Formula & Space group & Case & Method & Remark & E_f [eV per atom] & measured \\
\hline
AlHfN6Zr4 & Pm & - & AM05 & doubtful: it includes the strain energy of another functional's geometry & -1.9 & - \\
AgK2S4Sb & Fddd & - & DFT-r2SCAN & - & -0.7 & - \\
NiRuSn8 & I-4c2 & - & vdW-DF-cx & - & -0.1 & - \\
BN & P-6m2 & - & rev-vdW-DF2 & - & -1.4 & BN (hexagonal, P63/mmc): formation enthalpy = -60.7 kcal/mol (298 K, combustion calorimetry) \\
Rb5NaSe3 & P-62m & - & PET-OMAD-S (machine-learned potential) & - & -0.9 & - \\
In4S2SeTe & P3m1 & - & MACE-MPA-0+D3(BJ) (machine-learned potential) & - & -0.5 & - \\
C2TaZr & P4/mmm & - & LAK & - & -0.8 & - \\
RhCo & Imma & - & DFT (LDA) & doubtful: the cells may be in different spin or electronic states, so their differences needn't come from the stated change & 0.1 & - \\
N4Nb2TaZr & P-6m2 & - & r²SCAN+rVV10 & doubtful: it includes the strain energy of another functional's geometry & -1.5 & - \\
CuMnSe7V2 & C2 & - & vdW-DF-C09 & doubtful: it includes the strain energy of another functional's geometry & -0.2 & - \\
As3Ga5P2 & R3m & - & r²SCAN+rVV10 & doubtful: it includes the strain energy of another functional's geometry & -0.4 & - \\
CCr3N3Zr & P3m1 & - & PET-OMat-S (machine-learned potential) & - & -0.4 & - \\
AuHg2Sc & Fm-3m & - & PET-MAD-S 1.6 (machine-learned potential) & - & -0.4 & - \\
O4SiZr & R-3m & - & SCAN & doubtful: it includes the strain energy of another functional's geometry & -3.1 & O4SiZr (I41/amd): formation enthalpy = -2024 kJ/mol (298 K, NIST-JANAF thermochemical tables) \\
CaCoF6Mg & P-31c & - & PBE+U & - & -3.5 & - \\
MgZrSb2 & R-3m & - & DFT-PBEsol & - & -0.4 & - \\
As4Ga6PSb & R3 & - & PET-OMAD-S (machine-learned potential) & - & -0.3 & - \\
KO9VW2 & Cmmm & - & PBE+U & - & -2.2 & - \\
Ge3Sn & Cm & - & DFT-PBE & doubtful: it includes the strain energy of another functional's geometry & 0.1 & - \\
Sr2SbTaO6 & I4/m & - & SevenNet-0 (machine-learned potential) & - & -2.5 & - \\
B2CoFe2Ni & Cm & - & DFT-PBEsol & - & -0.3 & - \\
AuNaTe4 & P2/c & - & DFT-PBE & - & -0.3 & - \\
Br6Cs2CuSc & P4/mmm & - & DFT-PBEsol & - & -1.6 & - \\
NRuV & I-4m2 & - & r²SCAN+SOC & doubtful: it includes the strain energy of another functional's geometry & -0.4 & - \\
Pb2ZrNbO6 & I4mm & - & MACE-MPA-0 (machine-learned potential) & - & -2.3 & - \\
ZrGeSi & C2/c & - & DFT-PBEsol & - & -0.6 & - \\
CdO4Sn2Zn & P4/mmm & - & DFT-r2SCAN & - & -0.9 & - \\
Cu2NiS3 & P-6m2 & - & SevenNet-0 (machine-learned potential) & - & -0.2 & - \\
HfS10Zr4 & I4/m & - & DFT-PBEsol & - & -1.3 & - \\
Sn2GeSeTe2 & P-3m1 & - & DFT-PBE & - & -0.3 & - \\
As17La6Ni6 & I-43m & - & DFT-PBE & - & -0.8 & - \\
GeSi3O8 & P312 & P312 order with 50% unlike pairs & TPSS & doubtful: it includes the strain energy of another functional's geometry & -2.6 & - \\